{"formula": "hexagonal HfWN2", "sg": "P-6, no. 174", "xc": "r²SCAN", "formation enthalpy [eV/atom]": -1.20}
{"formula": "Au2Ni3Sn2", "sg": "C2/m", "xc": "GGA-PBE", "formation enthalpy [eV/atom]": -0.01}
{"formula": "orthorhombic Cu2ZnPbS4", "sg": "Pmn2_1, no. 31", "xc": "GGA-PBEsol", "formation enthalpy [eV/atom]": -0.37}
{"formula": "Pb2TiSnO6", "sg": "P4mm", "xc": "LDA", "remark": "doubtful: it relaxed to a cell whose proportions differ from the given one's by over 8%", "formation enthalpy [eV/atom]": -2.06}
{"formula": "LiAgF2", "sg": "R-3m", "xc": "PET-MAD-S 1.6 (machine-learned potential)", "formation enthalpy [eV/atom]": -2.16}
{"formula": "Cs2AgAuCl6", "sg": "Fm-3m", "xc": "PBEsol+D3(BJ)", "remark": "doubtful: it includes the strain energy of another functional's geometry", "formation enthalpy [eV/atom]": -1.21}
{"formula": "rutile GeO2", "sg": "P42/mnm", "xc": "r²SCAN", "remark": "doubtful: it includes the strain energy of another functional's geometry", "formation enthalpy [eV/atom]": -1.85, "experimental value": "formation enthalpy = -580 kJ/mol (tetragonal, 298 K)"}
{"formula": "In4TeSeS2", "sg": "P3m1", "xc": "rVV10", "formation enthalpy [eV/atom]": -0.47}
{"formula": "orthorhombic SnSi2CGe2", "sg": "Imm2, no. 44", "xc": "optB86b-vdW", "remark": "doubtful: it includes the strain energy of another functional's geometry", "formation enthalpy [eV/atom]": 0.36}
{"formula": "cubic HfCoSi", "sg": "F-43m, no. 216", "xc": "GGA-PBEsol", "formation enthalpy [eV/atom]": -0.63}
{"formula": "trigonal SnPt2Se6", "sg": "P-3m1, no. 164", "xc": "r²SCAN+D3(BJ)", "formation enthalpy [eV/atom]": -0.44}
{"formula": "Na2PbClF6", "sg": "Fm-3m", "xc": "PET-MAD-S 1.6 (machine-learned potential)", "formation enthalpy [eV/atom]": -1.84}
{"formula": "WTeO6", "sg": "P4mm", "xc": "revPBE", "remark": "doubtful: it includes the strain energy of another functional's geometry", "formation enthalpy [eV/atom]": -1.21}
{"formula": "monoclinic YGa2AlN4", "sg": "Pm, no. 6", "xc": "PET-OMAD-S (machine-learned potential)", "formation enthalpy [eV/atom]": -0.96}
{"formula": "monoclinic Ge11Si", "sg": "Cm, no. 8", "xc": "GGA-PBEsol", "formation enthalpy [eV/atom]": 0.01}
{"formula": "Ba2ScTaO6", "sg": "P4/mmm", "xc": "GGA-PBE", "formation enthalpy [eV/atom]": -3.16}
{"formula": "hexagonal BaTaTe3", "sg": "P6_3/mmc, no. 194", "xc": "GGA-PBE", "formation enthalpy [eV/atom]": -0.83}
{"formula": "trigonal Ge2Ga2Te5", "sg": "P-3m1, no. 164", "xc": "LDA", "remark": "doubtful: it includes the strain energy of another functional's geometry", "formation enthalpy [eV/atom]": -0.12}
{"formula": "trigonal GeBi2Sb2Te7", "sg": "P-3m1, no. 164", "xc": "LDA", "formation enthalpy [eV/atom]": -0.17}
{"formula": "trigonal NiHgAsBr", "sg": "P3m1, no. 156", "xc": "SevenNet-l3i5 (machine-learned potential)", "remark": "doubtful: it relaxed to a cell whose proportions differ from the given one's by over 8%", "formation enthalpy [eV/atom]": -0.17}
{"formula": "trigonal Sb2AlP2As", "sg": "P3m1, no. 156", "xc": "GGA-PBEsol", "formation enthalpy [eV/atom]": 0.06}
{"formula": "LiRuIn2", "sg": "Fm-3m", "xc": "GGA-PBE", "formation enthalpy [eV/atom]": -0.14}
{"formula": "tetragonal ZrTi3CrN5", "sg": "I4mm, no. 107", "xc": "RPBE", "remark": "doubtful: it includes the strain energy of another functional's geometry", "formation enthalpy [eV/atom]": -1.48}
{"formula": "cubic perovskite calcium titanium trioxide", "case": "relaxed from Pm-3m", "xc": "r²SCAN", "formation enthalpy [eV/atom]": -3.43, "experimental value": "CaTiO3 (Pnma): formation enthalpy = -1661 kJ/mol (298 K, Kubaschewski's thermochemical tables)"}
{"formula": "anti-K2NiF4-type Sr4P2O", "xc": "GGA-PBEsol", "remark": "doubtful: it includes the strain energy of another functional's geometry", "formation enthalpy [eV/atom]": -1.58}
{"formula": "monoclinic TiVGe2Si2", "sg": "C2, no. 5", "xc": "GGA-PBEsol", "formation enthalpy [eV/atom]": -0.47}
{"formula": "Dy2FeRh2Sn5", "sg": "Cmc21", "xc": "GGA-PBE", "formation enthalpy [eV/atom]": -0.53}
{"formula": "NiAs-type PtSn", "xc": "GGA-PBE", "remark": "doubtful: it includes the strain energy of another functional's geometry", "formation enthalpy [eV/atom]": -0.55, "experimental value": "formation enthalpy = -117 kJ/mol (give or take 0.022, at 298 K, by direct calorimetry)"}
{"formula": "ZrCrN2", "sg": "P-3m1", "xc": "SevenNet-l3i5 (machine-learned potential)", "remark": "not the ground state", "formation enthalpy [eV/atom]": -0.71}
{"formula": "trigonal calcium hafnium sulfide", "sg": "P3m1, no. 156", "xc": "LDA", "formation enthalpy [eV/atom]": -1.76}
{"formula": "monoclinic CsBaSb4", "sg": "Pm, no. 6", "xc": "GGA-PBE", "formation enthalpy [eV/atom]": -0.51}
{"formula": "monoclinic TiTa2Ge2Si4", "sg": "C2, no. 5", "xc": "r²SCAN", "remark": "doubtful: it includes the strain energy of another functional's geometry", "formation enthalpy [eV/atom]": -0.39}